crystal, symmetry, system, functional, remark, highest phonon wavenumber at q = 0 (without LO–TO splitting) [1/cm], measured
CaMnF6, R-3, (0001)-plane biaxial strain: +1%, HISS, without LO-TO splitting, 677, -
RuOI2, Immm, -, HSE06+D3(BJ), without LO-TO splitting, 790, -
BSi2P, I-42d, -, PET-MAD-S 1.6 (machine-learned potential), without LO-TO splitting, 749, -
chalcopyrite cadmium germanium diarsenide, I-42d, under uniaxial strain of -3% in the [110] direction, GGA-PBEsol, without LO-TO splitting, 263, "CdGeAs2 (I-42d): highest zone-centre phonon 274 cm⁻¹ (at room temperature, by Raman scattering, on a slice of an ingot)"
LaMnSbO6, P312, (10-10)-plane biaxial strain: -1%, HSE, without LO-TO splitting, 716, -
rock-salt scandium monosulphide, -, "uniaxial ε_[001] = -2.25%, ε⊥ = 0", PET-MAD-S 1.6 (machine-learned potential), without LO-TO splitting, 373, -
CeCuGe, P6_3/mmc, (0001)-plane biaxial strain: +0.8%, PET-OMat-S (machine-learned potential), without LO-TO splitting, 217, -
Sr2AuAs, R-3m, -, PET-OMat-S (machine-learned potential), without LO-TO splitting, 145, -
ZnS, I4/m, -, GGA-PBEsol, without LO-TO splitting, 389, "ZnS (F-43m): highest zone-centre phonon 278 cm⁻¹ (at 16 K, by Raman scattering)"
Ba2ScAsO6, Fm-3m, -, r²SCAN, without LO-TO splitting, 722, -
Pt5Pd, Cmmm, +3% shear strain between [001] and [100], PET-MAD-S 1.6 (machine-learned potential), without LO-TO splitting, 192, -
In2GaAlP3Sb, Cm, -1% biaxial strain in the (001) plane, r²SCAN, without LO-TO splitting, 390, -
2H-tungsten(IV) selenide, -, +2.25% shear deformation between [1-100] and [11-20], HSE06+D3, without LO-TO splitting, 323, unstrained WSe2 (P63/mmc): highest zone-centre phonon 310 cm⁻¹ (resonant Raman scattering)
InGaAlSb3, C2221, -, r²SCAN, without LO-TO splitting, 318, -
SnCl4 (stannic chloride), I-42m, -, PET-OMAD-S+D3(BJ) (machine-learned potential), without LO-TO splitting, 381, -
Y3AlN4, R3m, -, r²SCAN, without LO-TO splitting, 753, -
TiMo5, Cmmm, fixed VMo5 cell, PET-OMat-S (machine-learned potential), without LO-TO splitting, 284, -
Co2NiCu3Sn6, R-3, at 4 GPa, GGA-PBEsol, without LO-TO splitting, 271, -
La3CoSb, Pm-3m, -, HSE, without LO-TO splitting, 132, -
SiTe2F5, C2/m, -, rVV10, without LO-TO splitting, 817, -
InSb3N2As2, P3m1, -, r²SCAN, without LO-TO splitting, 547, -
Co5Al4Ge, P4/mmm, under uniaxial strain of +1% in the [001] direction, r²SCAN, "doubtful: the run may have ended in a false, metastable or unconverged electronic or spin state; without LO-TO splitting", 364, -
In3AlAs4, R3m, +0.8% uniaxial strain along [11-20], GGA-PBEsol, without LO-TO splitting, 349, -
tetradymite (Bi2Te2S), R-3m, under uniaxial strain of -1% in the [11-20] direction, DFT-LDA, without LO-TO splitting, 199, -